DFT results

GGA-PBEsol run on HfIr2W2Zr (Imm2, no. 44) finished: volume = 17.2 Å3/atom
r²SCAN run on AlGeO3 (P-31m, no. 162) finished: volume = 11.6 Å3/atom
GGA-PBEsol run on IrRh4 (R-3m, no. 166) finished: volume = 13.6 Å3/atom
PET-OMAD-S (machine-learned potential) run on Ba2CaO6Re (I4/m, no. 87) finished: volume = 14.4 Å3/atom [measured: volume = 14.56 Å³/atom (diffraction)]
rVV10 run on BrCaO (C2/m, no. 12) finished: volume = 21.8 Å3/atom
r2SCAN+D3(BJ) run on NbSn2Te4Se2 (C2/m) finished: volume = 29.3 Å3/atom
GGA-PBEsol run on Al2Ru3TaTi4 (P4mm, no. 99) finished: volume = 15.1 Å3/atom
HSE06+D3 run on In2TeSe (Cm) finished: volume = 31.4 Å3/atom
Stillinger-Weber (force field) run on Cd2S5SeTe2Zn6 (Cm, no. 8) finished: volume = 23.6 Å3/atom
r²SCAN run on In2AlN3 (P-3m1) finished: volume = 11.2 Å3/atom
r²SCAN run on AuPt3 (Pmmm, no. 47) finished: volume = 15.8 Å3/atom
GGA-PBEsol run on AlAs2Ga3InP3 (C222, no. 21) (remark: doubtful: it relaxed to a cell whose proportions differ from the given one's by over 8%) finished: volume = 22.2 Å3/atom